First-principles data

crystal  symmetry  case  theory  remark  result  measured
LuAP  R3c  -  PBE+D3(BJ)  doubtful  hole conductivity effective mass (directional harmonic mean) 1.762 mₑ  -
WMoSi4  C2/m  (100)-oriented surface, film thickness 11.7 Å  DFT-PBE  -  electronic DOS in a window of about ±0.2 eV centered on the Fermi energy 0.404 states/eV per atom  -
InGaP2  Pmn21  -  r2SCAN+D3(BJ)  doubtful: it includes the strain energy of another functional's geometry  formation energy from the elements -0.42 eV per atom  -
TiMo2Co2Si3  Cmcm  -  SevenNet-l3i5 (machine-learned potential)  -  K0 204 GPa  -
In2Ga2As3Sb  Pm  -  DFT-HSE06  doubtful: the step to a band edge, which was taken from another method's bands, may not hold here  calculated bandgap 0.00 eV  -
BiSbSeTe2  R3m  nanosheet, 2-layer  PBE+D3  doubtful  conduction band minimum below the vacuum level 4.55 eV  -
HfSn2Se6  C2/m  -  DFT (LDA)  doubtful: it includes the strain energy of another functional's geometry  formation energy from the elements -0.61 eV per atom  -
B2 CoFe  Pm-3m  (110)-oriented surface, film thickness 15.8 Å  DFT-PBEsol  -  surface energy 2.65 J/m²  -
CaAs3  C2/m  -  optB88-vdW  -  electronic DOS in a window of about ±0.4 eV centered on the Fermi energy 0.145 states/eV per atom  -
SrCu2Sb2  P4/nmm  -  DFT-r2SCAN  -  cell volume per atom 22.5 Å3/atom  -
MnZn4Se5  R3m  (11-20)-oriented surface, film thickness 6.1 Å  DFT-PBE  -  maximum local spin moment 4.182 μB  -
SnGeO4  P21/c  -  DFT-PBEsol  -  calculated direct band gap 1.007 eV  -
Cd5SeTe4  R3m  -  DFT-PBE  -  cell length a 4.624 angstrom; lattice parameter c 56.55 angstrom; density 5.479 g/cm3; average nearest-neighbour interatomic distance 2.808 angstrom; separation of the closest pair of atoms 2.686 angstrom  -
Bi2Sb2SeTe5  -  neutral Bi_Sb defect in a sheet, 20 atoms per supercell  DFT-PBE  -  conduction band minimum below the vacuum level 4.49 eV  -
YScAlN3  P3m1  (11-20)-oriented surface, film thickness 9.5 Å  DFT (LDA)  -  VBM depth below vacuum 3.47 eV  -
tantalum arsenide  I41md  (100)-oriented surface, film thickness 8.6 Å  SCAN  -  work function 4.90 eV  -
Au3Ag  C2/m  (010)-oriented surface, film thickness 7.2 Å  DFT-PBEsol  -  surface energy 1.23 J/m²  -
Mo3Se2S4  P1  -  GFN1-xTB (tight binding)  doubtful: it relaxed to a cell whose proportions differ from the given one's by over 8%  hole conductivity effective mass (directional harmonic mean) 1.170 mₑ; isotropic shear modulus μ (Hill approximation) 25.55 GPa; E_VRH 65.62 GPa; maximum phonon frequency at Γ (simulation cell) 379.0 cm-1; energy of mixing ΔE_mix (reference states: MoSe2 and MoS2, both in space group R3m) -22.65 meV atom⁻¹  -
Ti2GeSi3  C2  (100)-oriented surface, film thickness 4.2 Å  MACE-MPA-0 (machine-learned potential)  -  surface energy 1.43 J/m²  -
Mg4Se3S  Pm-3m  -  DFT-PBE  -  density 3.772 g/cm3; average nearest-neighbour interatomic distance 2.721 angstrom; cell length a 5.443 angstrom; mean separation ⟨d⟩ between sulfur and its 6 closest neighbors 2.721 angstrom; mean separation ⟨d⟩ between selenium and its 6 closest neighbors 2.721 angstrom  -
Be  P63/mmc  (11-20) surface, 10.2 Å film  DFT-r2SCAN  doubtful: it includes the strain energy of another functional's geometry  surface energy 2.16 J/m²  Be (hcp, P63/mmc): mean surface energy 1 J/m²
SnSTe  P3m1  -  RPBE+D3  -  electronic DOS in a window of about ±0.4 eV centered on the Fermi energy 0.369 states/eV per atom  -
rhombohedral bismuth iodide  -  -  PET-OMAD-S+D3(BJ) (machine-learned potential)  -  cell volume per atom 37.7 Å3/atom  volume 42.23 Å³/atom (diffraction)
BaBiO2Br  I4mm  (100)-oriented surface, film thickness 6.1 Å  SCAN  doubtful: it includes the strain energy of another functional's geometry  surface energy 0.81 J/m²  -
2H-aluminum nitride  -  (10-10)-oriented surface, film thickness 16.2 Å  PET-OMAD-S (machine-learned potential)  -  surface energy 2.25 J/m²  -
Zr2Ta3  R-3m  (0001) surface, 9.8 Å film  DFT-PBEsol  -  work function 3.13 eV  -
MnZnCl4  C2/m  nanosheet, 2-layer  rVV10  -  cleaving energy 0.27 J/m²  -
Li2TaNbO6  R3  neutral O vacancy (site 1 of 2), 40-atom cell  DFT-PBEsol  -  mean outward displacement of first-shell atoms from the defect site 0.053 angstrom; maximum host-atom displacement Δr_max 0.130 angstrom  -
Cd2Zn3S5  R3m  -  rev-vdW-DF2  doubtful: it includes the strain energy of another functional's geometry  formation energy from the elements -0.82 eV per atom  -
NbN  -  (11-20) film, about 7 Å thick, with Ta for the outermost Nb  DFT-HSE06  doubtful: this k-mesh is coarse for a metal  work function 4.57 eV  -
SnPbGe2  Pmn21  (100) surface, 4.4 Å film  DFT-PBEsol  -  surface energy 0.57 J/m²  -
GeSSe  -  As_Se defect in a sheet, 1 in every 12 substituted  revPBE+D3  -  calculated gap between the highest occupied and lowest unoccupied levels 0.000 eV  -